crystal; space group; case; functional; remark; result; experimental value
tetragonal FePt2Sb; I4/mmm; -; hybrid DFT (HSE06); doubtful: it relaxed to a cell whose proportions differ from the given one's by over 8%; E_f -0.3 eV per atom; -
rhombohedral B2PSb; R3m; -; PET-OMAD-S (machine-learned potential); -; "modulus of rigidity (Hill average) 88.16 GPa; polycrystalline Young's modulus (Hill) 215.3 GPa; elastic stiffness c11 251.2 GPa; elastic stiffness c12 71.10 GPa; elastic stiffness c13 58.65 GPa; elastic stiffness c33 280.0 GPa"; -
tetragonal Nb3Rh2Pt; P4/mmm; -; SevenNet-0 (machine-learned potential); -; E_f -0.4 eV per atom; -
triclinic TaTiW8; P-1; -; EAM (force field); -; V/N 16 A^3/atom; -
CuHg2GaTeS3; P1; -; DFT (r2SCAN); -; "density ρ 6.535 g/cm3; mean NN distance 2.401 angstrom; unit-cell parameter a 5.824 angstrom; cell length b 5.852 angstrom; cell length c 6.936 angstrom; average distance between Te and its 4 nearest neighbours 2.687 angstrom"; -
orthorhombic magnesium aluminate; Imma; -; AM05; -; theoretical smallest valence-to-conduction band gap at the same k-point 4.821 eV; -
hexagonal TaTi3CN3; P-6m2; -; hybrid DFT (HSE06); -; E_f -1.3 eV per atom; -
trigonal PtPd2; P-3m1; ε_biax = +3% in the (0001) plane; DFT (r2SCAN); without LO-TO splitting; highest-frequency Γ mode without LO–TO splitting 198 cm^-1; -
cubic TiCu3; Pm-3m; -; BEEF-vdW; without LO-TO splitting; highest-frequency Γ mode without LO–TO splitting 221 cm^-1; -
orthorhombic TaPt2; Immm; external pressure of 12 GPa; EAM (force field); -; V/N 15 A^3/atom; TaPt2 (Cmcm) at ambient pressure: volume = 15.90 Å³/atom (diffraction)
trigonal Sr3Ag2Mg2P4; P-3m1; -; DFT (r2SCAN); -; bulk modulus 61 GPa; -
triclinic BaAl2SiSe6; P1; -; r²SCANh; -; theoretical smallest valence-to-conduction band gap at the same k-point 3.567 eV; -
tetragonal RhGa2In; I-4m2; -; vdW-DF2; -; V/N 20 A^3/atom; -
chalcopyrite cadmium germanium arsenide; I-42d; -; DFT (r2SCAN); -; "unit-cell parameter a 5.981 angstrom; cell length c 11.30 angstrom; density ρ 5.503 g/cm3; mean NN distance 2.496 angstrom"; a = 5.943 Å, density = 5.6 g/cm³ (crystalline state)
orthorhombic magnesium ditelluride; Pnnm; -; DFT (r2SCAN); -; "unit-cell parameter a 5.803 angstrom; cell length b 7.100 angstrom; cell length c 4.436 angstrom; density ρ 5.079 g/cm3; mean NN distance 2.826 angstrom"; -
orthorhombic BaCa2FeO5; Immm; -; DFT-PBEsol; doubtful; "modulus of rigidity (Hill average) 69.72 GPa; polycrystalline Young's modulus (Hill) 177.0 GPa; Γ-point frequency of the computational cell's topmost phonon branch 588.2 cm^-1; Poisson's ratio (Hill) 0.269; polycrystalline longitudinal sound velocity 6.597 km/s; polycrystalline transverse sound velocity 3.708 km/s"; -
V2Co; Fmmm; -; r²SCAN+rVV10; -; "near-Fermi-level density of states (DOS, window half-width ≈ 0.2 eV) 1.261 states/eV per atom; mean Fermi velocity ⟨vF⟩ 2.875 10⁵ m/s"; -
tetragonal PtNi2Al3; P4/mmm; -; MS2; -; V/N 13 A^3/atom; -
GaAl5P5As; Cm; at 2 GPa; DFT-PBEsol; -; static dielectric constant κ 11; -
cubic ScPdCoGa; F-43m; -; WC; not the ground state; "near-Fermi-level density of states (DOS, window half-width ≈ 0.2 eV) 0.637 states/eV per atom; mean Fermi velocity ⟨vF⟩ 3.745 10⁵ m/s; spin polarization P close to the Fermi level -4.40 %; largest atomic spin magnetic moment 0.575 μB"; -
orthorhombic MgZnSeTe; I2_12_12_1; external pressure of 8 GPa; DFT (r2SCAN); without LO-TO splitting; highest-frequency Γ mode without LO–TO splitting 336 cm^-1; -
tetragonal K2Ca2SbBi; P4mm; -; PBEsol+D3(BJ); -; E_f -0.8 eV per atom; -
tetragonal ZrSe; P4/nmm; -; DFT (r2SCAN); -; V/N 21 A^3/atom; -
trigonal Ti3S2Se4; P-3m1; -; rev-vdW-DF2; -; "near-Fermi-level density of states (DOS, window half-width ≈ 0.2 eV) 0.301 states/eV per atom; modulus of rigidity (Hill average) 27.25 GPa; polycrystalline Young's modulus (Hill) 66.77 GPa; elastic stiffness c11 123.8 GPa; elastic stiffness c12 27.61 GPa; elastic stiffness c13 15.82 GPa"; -